DFT results

Within PBEsol, Ba4N2HBr in No. 166 is found to have an average volume per atom of 25.6 Å3/atom.
Rb2TiF6 in No. 225 was studied in PET-MAD-S 1.6 (machine-learned potential), where its ΔEf equals -3.55 eV per atom.
Within SevenNet-l3i5+D3(BJ) (machine-learned potential), NaSr2O6I in No. 148 (remark: doubtful: the cell is unstable against strain in DFT) is found to have an incompressibility of 79 GPa.
Within r2SCAN, CsKCdO2 in C2/m is found to have an average volume per atom of 23.2 Å3/atom.
TiAuIn in No. 194 was studied in PBEsol, where its intrinsic resistivity at 300 K equals 40.1 uOhm cm.
Ta2TiVSi4 in No. 25 was studied in r2SCAN, where its ρ equals 7.990 g/cm3, its average nearest-neighbor distance ⟨dNN⟩ equals 2.603 Å, its length of lattice vector a equals 3.036 Å, its unit-cell parameter b equals 8.090 Å and its mean distance d_avg of the 12 nearest atoms from the V site equals 2.750 Å.
Within PBEsol, ScIn2AlN4 in No. 10 is found to have an electron effective mass of 0.16 m_e.
Within HSE06, Zr2PdBi3 in No. 115 is found to have an electronic density of states near the Fermi level (within about 0.2 eV) of 0.445 states/eV per atom.
WInO4 in No. 65 was studied in vdW-DF-cx, where its electronic density of states near the Fermi level (within about 0.2 eV) equals 0.215 states/eV per atom, its GH equals 70.04 GPa, its VRH Young's modulus equals 187.0 GPa, its ν_VRH equals 0.335, its polycrystalline longitudinal sound velocity equals 5.884 km/s and its shear sound speed (polycrystalline) equals 2.930 km/s.
Within optB86b-vdW, NaMoAl2F6 in No. 225 (cell parameters taken from NaMoTl2F6) is found to have a maximum spin magnetic moment on a single atom of 2.571 μB.
Within PBEsol, La4Ga2SiGe5 in C2 is found to have an average volume per atom of 22.6 Å3/atom.
Within r2SCAN, CsNaMoCl6 in No. 149 (under biaxial strain of -2.4% in the (0001) plane) is found to have an out-of-plane strain ε⊥ for the (0001) orientation of 2.511 %.
Ti2N2O in No. 36 was studied in LDA, where its GH equals 26.90 GPa, its VRH Young's modulus equals 74.31 GPa, its ν_VRH equals 0.381, its polycrystalline longitudinal sound velocity equals 6.931 km/s and its shear sound speed (polycrystalline) equals 3.034 km/s.
Within r2SCAN, Sr2ZnCdO2Se2 in No. 8 is found to have an average volume per atom of 22.4 Å3/atom.
Al6PAs3Sb2 in P3m1 was studied in r2SCAN, where its ΔEf equals -0.47 eV per atom.
Within PBEsol+D3, Cu3BiS4 in I-42m is found to have a calculated E_gap of 0.00 eV.
NbNi2 in No. 63 was studied in PBEsol, where its incompressibility equals 216 GPa.
Within PBEsol, ZrHf2Ru3 in P4/mmm (on the lattice of ZrTi2Ru3) is found to have an intrinsic resistivity at 300 K of 4.7 uOhm cm.
Within PBEsol, RhPdAs in No. 216 is found to have a ρ of 10.01 g/cm3, an average nearest-neighbor distance ⟨dNN⟩ of 2.484 Å, a length of lattice vector a of 5.736 Å and a mean distance d_avg of the 4 nearest atoms from the Pd site of 2.484 Å.
Within r2SCAN, ScInAl2O6 in No. 164 (pressurized to 12 GPa) is found to have a lowest optical phonon frequency at Γ (imaginary shown as negative) of 119.2 1/cm.
PbZn3Se2Te2 in Cm was studied in r2SCAN, where its ΔEf equals -0.55 eV per atom.
Within HSE06, ScAuSe2 in No. 160 is found to have a calculated Eg^dir of 1.722 eV.
GaAl2N3 in No. 44 (pressurized to 20 GPa) was studied in DD-PBE0, where its calculated Eg^dir equals 5.234 eV. Experimentally, GaAl2N3 (alloy, P63mc) has a band gap of 4.87 eV (film, optical transmittance and reflectance).
Within PBEsol, Nb3Mo in Fm-3m is found to have a lowest optical phonon frequency at Γ (imaginary shown as negative) of 191.9 1/cm, an EPC constant λ of 0.681 and an electronic MFP λe (T = 300 K) of 5.810 nm. In the lab, Nb3Mo (alloy, Im-3m) shows an electron–phonon coupling constant of 0.573 (by McMillan's formula, McMillan formula).